Calculated properties

According to HSE06@PBE, AsAl2BN4 (Cm) has a computed band gap of 1.63 eV. According to B3LYP, tetragonal KCdSb (#129) (-2% biaxial strain in the (001) plane) has a computed band gap of 0.79 eV. At the DFT-HSE06 level, a sheet of LiGaCl4 shows a computed band gap of 4.78 eV. According to revPBE+D3(BJ), rhombohedral Zn₂SnGeO₆ (#146) (-1.5% biaxial strain in the (10-10) plane) has a computed band gap of 1.44 eV. According to GW (G0W0 from PBE), trigonal lanthanum yttrium oxide (#156) (+2.4% biaxial strain in the (0001) plane) has a computed band gap of 5.68 eV. When InGaP2 (R3m) is measured, the band gap is 1.85 eV (CuPt-ordered, 298 K, ordered alloy, smallest gap observed). According to HSE06@PBE, CuPt-ordered InGaP2 (R3m) has a computed band gap of 1.48 eV. At the DFT (LDA) level, rhombohedral Ti₂TaNbN₄ (#160) (+1.6% biaxial strain in the (0001) plane) shows a computed band gap of 0.00 eV. At the DFT-PBEsol level, trigonal ordered Ge₀.₂₅Si₀.₇₅O₂ (#143) shows a computed band gap of 4.70 eV. At the HSE06@PBE level, GeSnO2 (P4mm) shows a computed band gap of 1.40 eV. According to PBE0@PBE, orthorhombic SrCaZr₂O₆ (#44) (at 15 GPa) has a computed band gap of 6.53 eV. Experimentally, unstrained PbS0.5Se0.5 (alloy, Fm-3m) has a band gap of 0.33 eV (300 K). According to BLYP, tetragonal ordered PbS₀.₅Se₀.₅ (#123) (+3% uniaxial strain along [001]) has a computed band gap of 0.63 eV. According to r2SCAN+rVV10, tetragonal LaInSb (#109) (on the lattice of LaInBi) has a computed band gap of 0.00 eV. At the RPBE level, orthorhombic PtPdSi₂ (#26) (-3% biaxial strain in the (001) plane) shows a computed band gap of 0.00 eV. According to DFT-r2SCAN, a two-dimensional crystal of HfTeSe₂ has a computed band gap of 0.00 eV. According to GW (G0W0 from LDA), monoclinic HfPtS₄ (#10) (+2.4% biaxial strain in the (100) plane) has a computed band gap of 1.28 eV. According to PBE+D3(BJ), monoclinic ordered HfBr₁.₅Cl₁.₅ (#8) (+2% biaxial strain in the (001) plane) has a computed band gap of 0.00 eV. At the PBE+D2 level, Co2PI (P-6m2) (on the lattice of Mn2PI) shows a computed band gap of 0.00 eV. Experimentally, unstrained Sb2Se1.5Te1.5 (alloy) has an optical gap of 0.09 eV (optical properties). According to r2SCAN+D3(BJ), Sb4Se3Te3 (P-1) (+2% biaxial strain in the (001) plane) has a computed band gap of 0.00 eV. Experimentally, unstrained In3PAs2 (alloy, F-43m) has a band gap of 0.7 eV (0 K, transmission edge and photoluminescence). At the DFT (LDA) level, tetragonal In₃PAs₂ (#119) (+3% biaxial strain in the (001) plane) shows a computed band gap of 0.00 eV. At the DFT-PBE level, rhombohedral SrMgOS (#160) (at 12 GPa) shows a computed band gap of 2.51 eV. According to DFT-r2SCAN, TiTaS4 (Cmmm) has a computed band gap of 0.00 eV. According to DFT-r2SCAN, hexagonal ZrScInC (#187) has a computed band gap of 0.00 eV. Measurements on BeO (P63mc) find a band gap of 10.6 eV (wurtzite). At the AM05 level, wurtzite BeO (P63mc) shows a computed band gap of 7.61 eV. Measurements on Si0.5Ge0.5 (alloy, amorphous) find an optical gap of 1.45 eV (film, hydrogenated a-Si,Ge:H, about 50 at.% Ge, glow discharge, Tauc plot). At the HSE03 level, orthorhombic ordered Si₀.₅Ge₀.₅ (#25) shows a computed band gap of 0.89 eV.